Computed values

When MnReGe₃ (No. 30) is calculated with r2SCAN, the volume is 15.5 Å³ per atom.
When Ta₂HfThC₄ (No. 194) (spin polarization neglected) is calculated with r2SCAN, the density is 13.20 g/cm³, the cohesive energy is 8.05 eV/atom and the states at Fermi level is 0.271 per eV per atom.
When K₂MgC₂O₆ (No. 166) is calculated with r²SCAN+rVV10, the density is 2.86 g/cm³, the energy above competing phases is -16 meV/atom and the cohesive energy is 5.40 eV/atom. Measurements on it find a density of 2.671 g/cm³ (single crystal).
We ran r2SCAN on La₂Sr₇O₁₀ (No. 166) and found that its formation energy is -3.14 eV per atom.
When TiCa₂BaO₅ (No. 140) is calculated with r²SCAN+U, the volume is 14.6 Å³ per atom.
We ran r2SCAN on Zn₁₂Ag₃IrRh₈ (No. 65) and found that its net magnetic moment is 0.00 μB per atom.
We ran r2SCAN on PtTi₂ (No. 140) and found that its net magnetic moment is 0.00 μB per atom.
When Co₂Cr₃AsN (No. 227) is calculated with LDA, the formation energy is -0.39 eV per atom.
When GaBiO₃ (No. 161) is calculated with r²SCANh, the volume is 12.0 Å³ per atom.
When Mn₂CN₂S (No. 187) is calculated with HSE06, the calculated least direct gap is 3.16 eV.
When Li2GeO3 (Cmc21) is calculated with HSE06, the calculated least direct gap is 5.72 eV. Measurements on it find an optical gap of 6.0 eV.
We ran HSE06 on SnCuNaSe₂ (No. 129) and found that its calculated band gap is 0.67 eV.
We ran r²SCAN+U on MnF₃ (No. 69) and found that its largest atomic moment is 3.13 μB, its magnetisation is 0.00 T and its lead of parallel spins over the best other order is -5 meV per magnetic atom. In experiments on MnF3 (monoclinic, C2/c), the ordered moment is 4 μB (for Mn, neutron diffraction).
When AlRaSiH (No. 156) is calculated with r²SCANh, the formation energy is -0.46 eV per atom.
We ran r²SCANh on W₂HfO₈ (No. 5) and found that its net magnetic moment is 0.00 μB per atom.
When TaLiN₂ (No. 62) is calculated with r2SCAN, the net magnetic moment is 0.00 μB per atom.
When NiScB₂ (No. 62) is calculated with r2SCAN, the net magnetic moment is 0.00 μB per atom.
When Na₂(OH)₂·H₂O (No. 38) is calculated with HSE06, the calculated band gap is 5.38 eV.
We ran DD-r²SCANH with spin-orbit coupling on Cs2NaScI6 (Fm-3m) and found that its excess of the least direct gap over the band gap by DD-r2SCANH is 0.00 eV.
We ran r²SCAN+U+rVV10 on Mn₂SrO₄ (No. 40) and found that its density is 5.32 g/cm³.
We ran r2SCAN on TlCuMnF6 (C2/c) (remark: the magnetic order is undecided) and found that its largest atomic moment is 3.18 μB, its magnetisation is 0.00 T and its lead of parallel spins over the best other order is -46 meV per magnetic atom.
We ran r2SCAN on CrO3 (Ama2) and found that its density is 2.82 g/cm³, its energy above competing phases is 38 meV/atom and its cohesive energy is 4.64 eV/atom. As measured, CrO3 (Ama2) has a density of 2.74 g/cm³ and a cohesive energy of 1733.6 kJ/mol, or 4.4919 eV per atom (298.15 K, atomisation enthalpy at 298 K).
We ran r2SCAN on GaInSiS₄ (No. 23) and found that its density is 3.13 g/cm³ and its cohesive energy is 3.82 eV/atom.
When NiK₂F₅ (No. 71) is calculated with r²SCAN+U, the largest atomic moment is 0.90 μB, the magnetisation is 0.00 T and the lead of parallel spins over the best other order is -70 meV per magnetic atom.
We ran r2SCAN on Sn₂NbTi₃Mg₂ (No. 25) and found that its volume is 18.9 Å³ per atom.
When SnClF (No. 62) is calculated with r²SCAN+rVV10, the density is 4.35 g/cm³, the energy above competing phases is -5 meV/atom and the cohesive energy is 3.74 eV/atom.
We ran PBE on Na2Te (Fm-3m) and found that its density is 2.92 g/cm³, its energy above competing phases is -188 meV/atom and its cohesive energy is 2.47 eV/atom. As measured, it has a density of 2.9 g/cm³ and a cohesive energy of 2.52 eV per atom (heats of formation).
We ran r2SCAN on TlLu₃N (No. 221) and found that its shear modulus is 76.4 GPa and its Young's modulus is 184 GPa.
When MgBaSiS₄ (No. 82) is calculated with r²SCAN+rVV10, the formation energy is -1.56 eV per atom.
When Cs2ThF6 (P-3) is calculated with PBEsol, the density is 5.21 g/cm³.
When Pb2MgWO6 (Fm-3m) is calculated with HSE06, the calculated band gap is 3.52 eV.
We ran HSEsol on ZrIBr (No. 11) (spin polarization neglected) and found that its formation energy is -1.27 eV per atom.